Calculated properties

SrCu2N2 [#10], -0.75% biaxial strain parallel to (010)
functional: SevenNet-0 (machine-learned potential)
volume: 14.1 Å³ per atom

SnGe2SiO8 [#2]
functional: rigid-ion Morse (force field)
volume: 9.7 Å³ per atom

D03 Ni3Sn
functional: PET-OMat-S (machine-learned potential)
volume: 13.0 Å³ per atom
experimental value: volume 13.37 Å³/atom (diffraction)

MnFe2PdNi8 [P4mm], +0.75% uniaxial strain along [001]
functional: PET-OMat-S (machine-learned potential)
volume: 11.5 Å³ per atom

CdSn2ZnO4 [#99]
functional: SevenNet-0+D3(BJ) (machine-learned potential)
volume: 15.6 Å³ per atom

InBP2 [P3m1]
functional: LDA
volume: 17.4 Å³ per atom

hcp Ta [P63/mmc]
functional: MACE-MPA-0 (machine-learned potential)
volume: 18.6 Å³ per atom
experimental value: Ta (P-421m): volume 18.44 Å³/atom (295 K, diffraction)

Tl3Al [P-6m2], at 1 GPa
functional: PW91
volume: 27.4 Å³ per atom

Fe4Co3Pt [#65], -2% [010] uniaxial strain
functional: EAM (force field)
volume: 11.4 Å³ per atom

orthorhombic NiGe, -0.8% biaxial strain parallel to (001)
functional: PBE
volume: 13.6 Å³ per atom
experimental value: unstrained NiGe (Pnma): volume 13.40 Å³/atom (diffraction)

MgZnO2 [Pmn21]
functional: LDA
volume: 11.6 Å³ per atom

SiO2 [P6222]
functional: PBE+D3(BJ)
volume: 13.7 Å³ per atom
experimental value: volume 13.23 Å³/atom (diffraction)

GeHf3O8 [#5]
functional: PET-OMat-S (machine-learned potential)
volume: 27.9 Å³ per atom

ordered AlP0.6As0.4 [#8]
functional: PBEsol
volume: 21.4 Å³ per atom

Ti2PdAu [#25], +1.5% [001] uniaxial strain
functional: PBE
volume: 16.4 Å³ per atom

6H-SiC, +0.8% biaxial strain parallel to (0001)
functional: PBE
volume: 10.7 Å³ per atom
experimental value: unstrained SiC (6-layer polytype, P63mc): volume 10.36 Å³/atom (diffraction)

ordered GaSe0.5S0.5 [#186], -0.75% biaxial strain parallel to (0001)
functional: MACE-MPA-0+D3(BJ) (machine-learned potential)
volume: 23.4 Å³ per atom

cubic BaTiO3, -2.4% [111] uniaxial strain
functional: PBEsol
volume: 12.3 Å³ per atom
experimental value: unstrained BaTiO3 (Pm-3m): volume 12.87 Å³/atom (diffraction)

stage-1 RbC8, under 16 GPa
functional: PBE
volume: 11.2 Å³ per atom

AlBP2 [P-4m2]
functional: RPBE+D3
volume: 15.9 Å³ per atom

Si8Ge7C [#216], -1% biaxial strain parallel to (001)
functional: GFN1-xTB (tight binding)
volume: 21.1 Å³ per atom

HfNbP2 [#187], -0.75% [1-100] uniaxial strain
functional: MACE-MPA-0 (machine-learned potential)
volume: 16.7 Å³ per atom

ordered AlP0.25As0.75 [#25]
functional: PET-OMat-S (machine-learned potential)
volume: 22.8 Å³ per atom

Sr2HfSnO6 [#123], under 3 GPa
functional: PET-MAD-S 1.6 (machine-learned potential)
volume: 13.4 Å³ per atom

BiSb [P2/m]
functional: MS2
volume: 32.1 Å³ per atom

B2 ScRu, under 12 GPa
functional: MACE-MPA-0 (machine-learned potential)
volume: 15.5 Å³ per atom
experimental value: ScRu (Pm-3m) at ambient pressure: volume 16.43 Å³/atom (diffraction)

B2 CuZr, +1% biaxial strain parallel to (111)
functional: PET-MAD-S 1.6 (machine-learned potential)
volume: 17.4 Å³ per atom

ordered GaSe0.625S0.375 [#156], +0.5% biaxial strain parallel to (0001)
functional: r2SCAN+D3(BJ)
volume: 23.6 Å³ per atom

Bi2O2Se [I4/mmm], -0.8% biaxial strain in the (110) plane
functional: PBEsol
volume: 18.1 Å³ per atom
experimental value: unstrained Bi2O2Se (I4/mmm): volume 18.49 Å³/atom (diffraction)

Co2Pd2Mn [#160]
functional: PBEsol
volume: 12.8 Å³ per atom

bcc In
functional: PBE
volume: 27.8 Å³ per atom
experimental value: In (I4/mmm): volume 26.02 Å³/atom (diffraction)

ZnSnO3 [#12]
functional: rigid-ion Morse (force field)
volume: 12.1 Å³ per atom